We ran HSE06+D3(BJ) on Ti4SnGeAs2Te4 (I-42m, tetragonal) (at 1.5 GPa) and found that its volume is 18.6 Å³ per atom. We ran DFT (r2SCAN) on CsAg2RhF6 (R-3, rhombohedral) (+1.6% uniaxial strain along [11-20], other dimensions held) and found that its static dielectric constant is 6.7. When Zr4CdSiC2 (P-6m2) is calculated with SCAN+rVV10, the density of states within about 0.2 eV of the Fermi level is 0.457 states/eV per atom. We ran DFT (PBEsol) on Cd4Hg2S4TeSe (P1) (+3% biaxial strain in the (001) plane) and found that its lowest optical phonon at the zone centre (negative if imaginary) is 28.65 cm⁻¹. We ran hybrid DFT (HSE06) on BP (R-3m, rhombohedral) and found that its calculated smallest direct gap is 3.348 eV. As measured, BP (F-43m) has a smallest direct gap of 4.25 eV (film, photo- and electroreflectance). We ran HISS on Pt2CdGa2 (P-3m1, trigonal) and found that its volume is 17.5 Å³ per atom. When Hf2SnSe4Te2 (P3m1, trigonal) is calculated with optB88-vdW, the density of states within about 0.2 eV of the Fermi level is 0.230 states/eV per atom. We ran DFT (r2SCAN) on Na2KPO4 (I-42m, tetragonal) and found that its lowest optical phonon at the zone centre (negative if imaginary) is 133.3 cm⁻¹, its mean electronic relative permittivity is 2.298, its long-wavelength refractive index (mean over directions) is 1.516 and its birefringence (extraordinary less ordinary index) is 0.012. When Fe2CoMn3 (P2/m, monoclinic) is calculated with PET-OMat-S (machine-learned potential) (remark: not the ground state), the bulk modulus is 116 GPa. When cubic double perovskite Sr2AlTaO6 (+2.4% uniaxial strain along [001]) is calculated with BEEF-vdW (remark: without LO-TO splitting), the highest zone-center phonon is 821 cm⁻¹. When TaTiW6 (Cmmm) is calculated with DFT (PBEsol), the volume is 15.8 Å³ per atom. When Cu2MgGeTe4 (I-4) is calculated with DFT (PBEsol) (remark: without LO-TO splitting), the highest zone-center phonon is 260 cm⁻¹. We ran DFT (r2SCAN) on RbInPH (P6_3mc, hexagonal) and found that its electron effective mass is 0.14 electron masses. When cubic CdS (F-43m, cubic) (-0.5% uniaxial strain along [001]) is calculated with DFT (PBEsol), the energy relative to the unstrained cell is 0.065 meV/atom and the uniaxial stress, positive in tension is -0.157 GPa. When KLaO2 (R-3m, rhombohedral) (at 7.5 GPa) is calculated with DFT (PBEsol), the change in volume is -8.633 %. We ran MGGAC on Zn2HfSiO6 (R3, rhombohedral) and found that its hole mass (harmonic mean over directions) is 2.945 m_e.